rhombohedral Zn2AsBr (R3m, No. 160) / PBE+D3 (remark: doubtful: it includes the strain energy of another functional's geometry) / formation energy: -0.39 eV/atom
orthorhombic BaSrZr2O6 (Imm2, No. 44) / GGA-PBEsol / formation energy: -3.39 eV/atom
GdVO4 (I41/amd) / r²SCAN (remark: doubtful: it includes the strain energy of another functional's geometry) / formation energy: -3.25 eV/atom
Sc2GeSiO7 (Cm) / GGA-PBE (remark: doubtful: it includes the strain energy of another functional's geometry) / formation energy: -2.87 eV/atom
FeCoSeTe (Pmm2), sheet, 1 layer / rev-vdW-DF2 / formation energy: -0.09 eV/atom
B3As2Sb (P3m1) / revTPSS (remark: doubtful: it includes the strain energy of another functional's geometry) / formation energy: 0.18 eV/atom
Ga3NAs2 (Imm2) / PBEsol+D3(BJ) (remark: doubtful: it includes the strain energy of another functional's geometry) / formation energy: -0.21 eV/atom
monoclinic ZnSiS3 (Cc, No. 9) / MACE-MPA-0 (machine-learned potential) / formation energy: -0.65 eV/atom
tetragonal ordered Hf0.75Ti0.25O2 (I-42m, No. 121) / GGA-PBEsol / formation energy: -3.42 eV/atom
MnBiSe2I (C2/m) / GGA-PBEsol / formation energy: -0.42 eV/atom
monoclinic La2YAlO6 (P21, No. 4) / RPBE (remark: doubtful: it includes the strain energy of another functional's geometry) / formation energy: -3.28 eV/atom
rhombohedral ordered Ga0.5Al0.5Sb (R3m, No. 160) / GGA-PBEsol / formation energy: -0.13 eV/atom
cubic NiMg (Pm-3m, No. 221) / LDA / formation energy: 0.01 eV/atom
tetragonal SrTiO3 (I4/mcm, No. 140) / SevenNet-l3i5 (machine-learned potential) / formation energy: -3.14 eV/atom [experiment: SrTiO3 (cubic, Pm-3m): formation enthalpy = -1670.7 kJ/mol (298 K)]
monoclinic HfPtS2Te2 (Pm, No. 6) / rev-vdW-DF2 / formation energy: -0.85 eV/atom
monoclinic HfZrTi2Ge2Si6 (C2, No. 5) / r²SCAN / formation energy: -0.45 eV/atom
Au3CuSn4 (P2/m) / BLYP (remark: doubtful: it includes the strain energy of another functional's geometry) / formation energy: 0.01 eV/atom
monoclinic YTaO4 (P21, No. 4) / GGA-PBE / formation energy: -3.18 eV/atom [experiment: YTaO4 (M' monoclinic, P2/c): formation enthalpy = -2067 kJ/mol, or -3.571 eV/atom (powder, 298 K, oxide melt solution calorimetry with literature oxide enthalpies)]
cubic NaAsF6 (Fm-3m, No. 225) / LDA (remark: doubtful: it includes the strain energy of another functional's geometry) / formation energy: -2.55 eV/atom
B2 TiRu (Pm-3m) / GGA-PBE / formation energy: -0.73 eV/atom [experiment: formation enthalpy = -154 kJ/mol (by calorimetry)]
NaFeAs (P4/nmm) / r²SCAN (remark: doubtful: it includes the strain energy of another functional's geometry) / formation energy: -0.20 eV/atom
beta-MoGe2 (I4/mmm) / GGA-PBE / formation energy: -0.14 eV/atom
YScTa2O8 (P1) / GGA-PBE (remark: doubtful: it includes the strain energy of another functional's geometry) / formation energy: -3.21 eV/atom
Al4AsP3 (Cm) / GGA-PBEsol / formation energy: -0.53 eV/atom
monoclinic Zr2TiPdSi4 (Pm, No. 6) / RPBE (remark: doubtful: it includes the strain energy of another functional's geometry) / formation energy: -0.60 eV/atom
cubic NbCoPb (F-43m, No. 216) / GGA-PBE (remark: doubtful: it includes the strain energy of another functional's geometry) / formation energy: 0.15 eV/atom
trigonal CrSbS3 (P3m1, No. 156) / MACE-MPA-0 (machine-learned potential) (remark: doubtful: it includes the strain energy of another functional's geometry) / formation energy: -0.30 eV/atom
tetragonal TiAl2 (I41/amd, No. 141) / GGA-PBE / formation energy: -0.44 eV/atom
monoclinic Ta3NbAs6P2 (Cm, No. 8) / GGA-PBE / formation energy: -0.52 eV/atom
orthorhombic Ta2O5 (Cmmm, No. 65) / GGA-PBE / formation energy: -2.85 eV/atom [experiment: Ta2O5 (β, orthorhombic): formation enthalpy = -2047.3 kJ/mol]
hexagonal ordered Ge1.5Si1.5N4 (P-6, No. 174) / PET-MAD-S 1.6 (machine-learned potential) / formation energy: -0.74 eV/atom
orthorhombic IrSbTe (Pca21, No. 29) / GGA-PBEsol (remark: doubtful) / formation energy: -0.40 eV/atom